Q: What does HSE06 give for NbCaO3 (P-1, no. 2)?
A: The calculated Eg^dir is 1.88 eV and the calculated electronic band gap Eg with SOC included is 1.88 eV.

Task: estimate the HSE06 result for Rb3Ge2TaO8 (P-3m1, no. 164).
Answer: calculated Eg^dir 5.05 eV, calculated electronic band gap Eg with SOC included 4.89 eV and calculated min. direct gap (incl. SOC) 5.00 eV

Task: estimate the HSE06 result for RhInSr2O6 (P21/c, no. 14).
Answer: calculated Eg^dir 1.51 eV

Q: What does HSE06 give for C16H14F6N4O6S2Te2 (P-1, no. 2)?
A: The calculated Eg^dir is 2.08 eV, the calculated electronic band gap Eg with SOC included is 2.00 eV and the calculated min. direct gap (incl. SOC) is 2.08 eV.

Task: estimate the r2SCAN+rVV10 result for Sc2HoRb3S6 (C2/m, no. 12) (remark: 4f levels left out).
Answer: calculated Eg^dir 2.72 eV

Task: estimate the HSE06 result for K2C6O4Br2·2H2O (P21/c, no. 14).
Answer: calculated Eg^dir 2.30 eV and calculated electronic band gap Eg with SOC included 2.28 eV

Q: What does HSE06 give for Pb2Tl2Te3 (C2/m, no. 12)?
A: The calculated Eg^dir is 1.20 eV, the calculated electronic band gap Eg with SOC included is 0.42 eV and the calculated min. direct gap (incl. SOC) is 0.62 eV.

Q: What does r2SCAN+rVV10 give for Rb5GaI6 (C2/m)?
A: The calculated Eg^dir is 3.97 eV and the calculated electronic band gap Eg with SOC included is 3.87 eV.

Task: estimate the HSE06 result for Be3ScAs3 (R-3, no. 148).
Answer: calculated Eg^dir 1.18 eV, calculated electronic band gap Eg with SOC included 0.38 eV and calculated min. direct gap (incl. SOC) 1.06 eV

Task: estimate the HSE06 result for SnV2P4O14 (P1, no. 1).
Answer: calculated Eg^dir 3.20 eV and calculated electronic band gap Eg with SOC included 3.16 eV

Task: estimate the HSE06 result for RbNbO5AsCl (P4/nmm, no. 129).
Answer: calculated Eg^dir 4.83 eV and calculated electronic band gap Eg with SOC included 4.80 eV

Q: What does HSE06 give for AgRbH2 (I-42d, no. 122)?
A: The calculated Eg^dir is 3.72 eV and the calculated electronic band gap Eg with SOC included is 3.35 eV.

Task: estimate the r2SCAN+U result for URbBr5 (C2/c, no. 15).
Answer: calculated Eg^dir 1.92 eV and calculated electronic band gap Eg with SOC included 1.71 eV

Task: estimate the HSE06 result for Ga2AuRbBr8 (P-3, no. 147).
Answer: calculated Eg^dir 2.73 eV, calculated electronic band gap Eg with SOC included 2.54 eV and calculated min. direct gap (incl. SOC) 2.58 eV

Q: What does HSE06 give for Na5NiO2(CO3) (Pmm2)?
A: The calculated Eg^dir is 2.89 eV.

Task: estimate the HSE06 result for C17H14O3S (P-1).
Answer: calculated Eg^dir 3.86 eV and calculated electronic band gap Eg with SOC included 3.80 eV

Q: What does HSE06 give for ThPm3Rb3Se8 (R-3m, no. 166) (remark: 4f levels left out)?
A: The calculated Eg^dir is 2.75 eV, the calculated electronic band gap Eg with SOC included is 2.60 eV and the calculated min. direct gap (incl. SOC) is 2.60 eV.

Task: estimate the HSE06 result for Tl3SbSe3 (P213, no. 198).
Answer: calculated Eg^dir 1.69 eV, calculated electronic band gap Eg with SOC included 1.38 eV and calculated min. direct gap (incl. SOC) 1.55 eV

Q: What does HSE06 give for thortveitite (Sc2Si2O7) (C2/m)?
A: The calculated Eg^dir is 6.58 eV and the calculated electronic band gap Eg with SOC included is 6.39 eV.

Q: What does HSE06 give for C3H10Br3HgN (P21/c, no. 14)?
A: The calculated Eg^dir is 3.79 eV, the calculated electronic band gap Eg with SOC included is 3.72 eV and the calculated min. direct gap (incl. SOC) is 3.72 eV.

Q: What does HSE06 give for IrPtI6Br (P312, no. 149)?
A: The calculated Eg^dir is 1.33 eV, the calculated electronic band gap Eg with SOC included is 0.88 eV and the calculated min. direct gap (incl. SOC) is 1.21 eV.

Q: What does HSE06 give for TiPtF6 (C2/m, no. 12)?
A: The calculated Eg^dir is 3.17 eV, the calculated electronic band gap Eg with SOC included is 2.87 eV and the calculated min. direct gap (incl. SOC) is 2.96 eV.

Q: What does r2SCAN give for BeLiN2H5F4 (Pna21, no. 33)?
A: The calculated Eg^dir is 6.30 eV.

When SiO2 (P3221) is measured, the optical gap is 8.5 eV (the onset of absorption, not the exciton's peak, at 80 K, by optical absorption, on a single crystal). When SiO2 (P42/mnm) is measured, the optical gap is 8.75 eV (single crystal, 290 K, optical absorption threshold).
Q: What does HSE06 give for SiO2 (I-42d, no. 122)?
A: The calculated Eg^dir is 7.72 eV and the calculated electronic band gap Eg with SOC included is 7.71 eV.

Task: estimate the GW (G0W0@r2SCAN) result for MgMn2O4 (I41/amd).
Answer: calculated Eg^dir 2.87 eV, calculated electronic band gap Eg with SOC included 2.79 eV, Z factor at the valence band edge 0.71 and QP weight at the CBM 0.71

Task: estimate the HSE06 result for BaMo(AsO4)2 (P-3).
Answer: calculated Eg^dir 2.21 eV

Q: What does HSE06 give for HgRb2Po (Fm-3m, no. 225)?
A: The calculated Eg^dir is 2.29 eV, the calculated electronic band gap Eg with SOC included is 1.67 eV and the calculated min. direct gap (incl. SOC) is 1.67 eV.

Q: What does HSE06 give for BiTeO3F (Pca21, no. 29)?
A: The calculated Eg^dir is 4.56 eV, the calculated electronic band gap Eg with SOC included is 4.05 eV and the calculated min. direct gap (incl. SOC) is 4.08 eV.

Q: What does HSE06 give for C14H8Cl2N4O2 (C2/m, no. 12)?
A: The calculated Eg^dir is 4.63 eV and the calculated electronic band gap Eg with SOC included is 4.62 eV.

Task: estimate the HSE06 result for perovskite FeNaF3.
Answer: calculated Eg^dir 3.67 eV

Task: estimate the HSE06 result for LaFr3F6 (C2/m, no. 12).
Answer: calculated Eg^dir 7.06 eV, calculated electronic band gap Eg with SOC included 6.74 eV and calculated min. direct gap (incl. SOC) 6.74 eV

Task: estimate the HSE06 result for In2PbTl2Br6 (C2/m, no. 12).
Answer: calculated Eg^dir 2.49 eV, calculated electronic band gap Eg with SOC included 2.28 eV and calculated min. direct gap (incl. SOC) 2.28 eV